* Pb2HfTiO6 (P4mm): r²SCAN calculated E_g 2.04 eV
* MnCo₂Ge (Fm3̄m): PBE E_f -0.26 eV/atom [measured: formation enthalpy -127 kJ/mol (give or take 0.031, at 298 K, by direct synthesis calorimetry)]
* Na₆CSe (R3̄m): AM05 average volume per atom 26.9 A^3/atom
* MgZnO₂ (R3̄m), -0.5% biaxial strain parallel to (0001): PBE+D3(BJ) average volume per atom 9.5 A^3/atom
* Ga₂AlAs₃ (I4̄m2): HSE06@PBE calculated minimum direct band gap 1.321 eV
* TiPtSi (Pnma), -1% biaxial strain parallel to (010): PBEsol lowest zone-center optical phonon frequency (negative if imaginary) 78.22 cm^-1
* Mn3Co3Ga2N2 (Pmmm): PET-OMat-S (machine-learned potential) lowest zone-center optical phonon frequency (negative if imaginary) 75.48 cm^-1
* GaAlPSb (P3m1), +1% biaxial strain parallel to (0001): PET-OMAD-S (machine-learned potential) average volume per atom 24.8 A^3/atom
* RuMoGeSi₃ (P4mm): PET-OMat-S (machine-learned potential) E_f -0.26 eV/atom
* CuAu-ordered AlGaN₂: LDA average volume per atom 10.6 A^3/atom
* Cd₄S₃Se (P3m1): r²SCAN average volume per atom 26.3 A^3/atom
* CeY (R-3m): PET-OMat-S (machine-learned potential) G_VRH 22.42 GPa, VRH-averaged elastic modulus E 54.80 GPa, single-crystal elastic constant C11 67.70 GPa, single-crystal elastic constant C12 10.91 GPa, single-crystal elastic constant C13 16.80 GPa, single-crystal elastic constant C33 71.94 GPa
* SnTe (Cmcm): rev-vdW-DF2 first-shell Te bond distance (max.) 3.209 angstrom
* Fe₆CoPd₅ (P4/mmm): MACE-MPA-0 (machine-learned potential) G_VRH 69.94 GPa, VRH-averaged elastic modulus E 184.4 GPa, single-crystal elastic constant C11 221.2 GPa, single-crystal elastic constant C12 135.2 GPa, single-crystal elastic constant C13 144.1 GPa, single-crystal elastic constant C33 231.6 GPa
* W₃MoSe₅Te₃ (Pm): PBE (remark: doubtful) reciprocal of the direction-averaged inverse hole effective mass 0.621 m_0
* Sr₂TiNbO₆ (P4/mmm): PBE (remark: doubtful: the k-mesh, or the interpolation on it, may be too coarse) near-Fermi-level density of states (DOS, window half-width ≈ 0.2 eV) 0.210 states/eV per atom